{"formula": "GaMgTm", "sg": "P-62m", "xc": "r²SCAN", "average volume per atom [Å³ per atom]": 21.6, "measured": "volume = 21.75 Å³/atom (diffraction)"}
{"formula": "Ni₅Zn₃", "sg": "Cmmm", "xc": "r²SCAN", "average volume per atom [Å³ per atom]": 11.3}